Simulation summary

LaPd5Al2 (I4/mmm), (100) surface, 8.3 Å film | r2SCAN meta-GGA | work function φ 3.99 eV
FrK2NbO4 (No. 121) | DFT-LDA | calculated electronic band gap 3.40 eV
Y2Pt4Ga3Si (No. 115), indium on the silicon site, substituted fraction x = 1/4 | HSE06 hybrid DFT | near-Fermi-level density of states (DOS, window half-width ≈ 0.4 eV) 0.340 states/eV per atom
CaSnO3 (R-3), Cu substituting for Sn, 1 in 6 | DD-RSH-CAM | calculated energy separation between the highest filled and lowest empty states 0.000 eV | total spin moment per cell 1 μ_B | maximum site-projected spin moment 1.271 μ_B
HgSnS (P3m1), (11-20) surface, 9.9 Å film | HSE12 | E_vac − E_VBM 5.08 eV
GaS(001) surface (No. 58), 10.9 Å thick film | AM05 | conduction band minimum below the vacuum level 3.90 eV
BaPb2C2O6F2 (No. 166) | r²SCAN+rVV10 | unit cell dimension a 5.149 angstrom | unit-cell parameter c 23.16 angstrom | ρ 6.649 g/cc | average nearest-neighbor distance 1.690 angstrom | mean interlayer distance 7.719 angstrom [measured: a = 5.186, c = 23.488 Å (293 K, diffraction)]
Rb2MgFeH6 (P-3m1) | AM05 (remark: doubtful) | hole effective mass (harmonic mean over directions) 9.219 mₑ